Calculated properties

## β-Si3N4 in P63/m
r²SCAN+rVV10 results
bulk modulus: 257 GPa
experiment: bulk modulus = 270 GPa (equation of state)